barium strontium ruthenium oxide (Ba₂SrRuO₆) (space group Fm-3m) | PBEsol | magnetization M 0.19 μB per atom
intermetallic Co₂Rh₅Pt (space group I4/mmm) | r2SCAN | magnetization M 0.86 μB per atom
sodium manganese tin oxide (Na₂MnSnO₄) (space group P2/m), opposite spins on successive (100) layers | r2SCAN | magnetization M 0.00 μB per atom
double perovskite Sr₂CrTaO₆, opposite spins on successive (111) layers | HSE06 | magnetization M 0.00 μB per atom
VMn2Si (space group P4/mmm) | r2SCAN (remark: doubtful) | magnetization M 0.25 μB per atom
Fe2PdAlC (space group P4/mmm) | LDA | magnetization M 0.38 μB per atom
weberite-type Gd₃NbO₇ (space group C222₁) | PBEsol+SOC | magnetization M 1.90 μB per atom
intermetallic Fe₂Pt₂Ni₃ (space group Cmmm), ε_[100] = +0.5%, uniaxial | PBEsol | magnetization M 1.15 μB per atom
intermetallic Mn₃Fe₃PdNi (space group Cmcm) | r2SCAN | magnetization M 2.46 μB per atom
MnB₄ (manganese tetraboride) (space group Immm), +2.4% (100) biaxial strain, out-of-plane dimension fixed | v2-sregTM | magnetization M 0.12 μB per atom
intermetallic Ti₃RuCoCu (space group I4/mmm) | PBEsol | magnetization M 0.09 μB per atom
intermetallic Fe₂Pt₇ (space group P-62m) | r2SCAN | magnetization M 1.00 μB per atom
calcium manganese antimonide (CaMnSb₂) (space group P4/nmm) | HSE06 | magnetization M 0.00 μB per atom
La6GdSe8 (space group Fm-3m) | HSE06 | magnetization M 0.49 μB per atom
intermetallic Mn₄CoPd₁₅ (space group P4/mmm) | r2SCAN | magnetization M 1.17 μB per atom
intermetallic BaMn₂Pb₂ (space group I4/mmm), lattice parameters set to BaMn₂Sn₂ values | HSEsol | magnetization M 0.00 μB per atom
Sr₂FeNbO₆ (strontium iron niobate) (space group C2/m) | PBEsol (remark: not the ground state) | magnetization M 0.49 μB per atom
MnWS2Se2 (space group P-3m1) | TM | magnetization M 0.48 μB per atom
intermetallic NbCo₂ (space group P6₃/mmc), (0001)-plane biaxial strain: +1.6% | r2SCAN | magnetization M 1.06 μB per atom
intermetallic TiWCo₉Cu (space group R3m), ε_[1-100] = +0.75%, uniaxial | r2SCAN (remark: doubtful) | magnetization M 0.86 μB per atom
intermetallic FeCo₂Sn (space group P4/mmm) | r2SCAN | magnetization M 1.48 μB per atom [experimental value: FeCo2Sn (Fm-3m): saturation moment per atom = 1.295 μB (film, 5 K, magnetometry)]
CoNi4Fe3 (space group I4/mmm), on the lattice of CoPt4Fe3 | v2-sregTM (remark: doubtful: the cells may be in different spin or electronic states, so their differences needn't come from the stated change) | magnetization M 1.43 μB per atom
intermetallic Sc₂MnCo₃ (space group Cmmm), lattice parameters set to Sc₂MnRh₃ values | r2SCAN | magnetization M 0.88 μB per atom
intermetallic Co₂NiRuAl₄ (space group Pmm2) | HISS | magnetization M 0.28 μB per atom